Computed values

| compound | space group | case | measured | functional | remark | result |
|---|---|---|---|---|---|---|
| Ag3InGa2S6 | I-4 | - | - | HSE06+D3 | - | energy of formation -0.59 eV/atom |
| NiZnGeO4 | P4122 | neutral vacant O site | - | r2SCAN+U | - | change of the net moment by a vacancy 0.00 μB |
| Al8Ir2V | Immm | - | - | r²SCAN | - | energy of formation -0.64 eV/atom |
| Fe6Ga | C2/m | - | - | r²SCAN | - | mean energy of a set of vacancies 1.77 eV |
| Sr7Ag8CdAs8O32 | Cm | - | - | HSE06 | - | net moment 0.00 μB/atom |
| In2Nb5 | I4/mmm | - | - | r²SCAN | - | volume 19.4 Å³/atom |
| SnPd2 (100) | Pnma | - | - | the study of adsorption in HSE06 (starting from r2SCAN's structures) | - | adsorption energy of H by HSE06 0.00 eV; adsorption energy of CO by HSE06 -1.134 eV; adsorption energy of H less that of CO by HSE06 1.14 eV |
| Sc11Cu12LaSr12Se36 | C2/m | - | - | r²SCAN | - | energy of formation -1.70 eV/atom |
| GaVHf | Imma | - | - | r2SCAN+rVV10 | - | mean surface energy of the equilibrium shape 2.278 J/m²; flatness of the equilibrium shape 1.03; elongation of the equilibrium shape 1.01; sphericity of the equilibrium shape 0.97; formation energy of a 5 nm particle -0.118 eV per atom |
| PtTi2N | Cmcm | - | - | r²SCAN | - | shear modulus 92 GPa; Young's modulus 243 GPa |
| Sr3MoO6 | R-3 | (12-32) surface | - | r²SCAN | - | adsorption energy of whole CH4 in r2SCAN -0.22 eV |
| Cs4TlBi3 | Pmm2 | - | - | r²SCAN | - | bulk modulus 11 GPa |
| leiteite zinc metaarsenite | - | - | volume = 14.33 Å³/atom (diffraction) | r2SCAN+rVV10 | - | volume 14.1 Å³/atom |
| Ag2SiO3 | P212121 | - | - | an optimally tuned hybrid (PBE-based) | - | tuned share of exact exchange at short range 37.7 %; spread of the Wannier function that it's tuned on 0.81 Å² |
| BiLuO2 (01-18) | R-3m | - | - | r²SCAN | - | surface energy 0.83 J/m2 |
| Mn2LaRa3O8 | Amm2 | - | - | r²SCAN | - | shear modulus 44 GPa; Young's modulus 114 GPa |
| ordered Mg0.5Zn0.5S (010) | Pna21 | - | - | r²SCAN | - | adsorption energy of whole H2 in r2SCAN -0.15 eV |
| Ag2GaTe3 | Cc | - | - | r2SCAN+rVV10 | - | volume 30.3 Å³/atom |
| Bi5In4Ba5 (112) | P4nc | - | - | r2SCAN+rVV10 | - | surface energy 0.62 J/m2 |
| La3SiBr3 | I4132 | - | - | r²SCAN | - | bulk modulus 31 GPa |
| Al5Hf2Mg | Pbam | - | - | r²SCAN | - | volume 17.3 Å³/atom |
| ZnEuGe (10-12) | P63/mmc | - | - | r²SCAN | on (10−12), N next to Eu, H to Eu and Ge | barrier to splitting adsorbed NH3 in r2SCAN 0.90 eV; barrier to splitting gaseous NH3 in r2SCAN 0.06 eV; transition-state energy for splitting NH3 in r2SCAN 0.055 eV |
| Cs2NaGaP2 | Ibam | (010) surface | - | r2SCAN+rVV10 | - | ionization energy 1.63 eV |
| InHg2CuSe4 | I-4 | - | - | r2SCAN+rVV10 | - | energy of formation -0.39 eV/atom |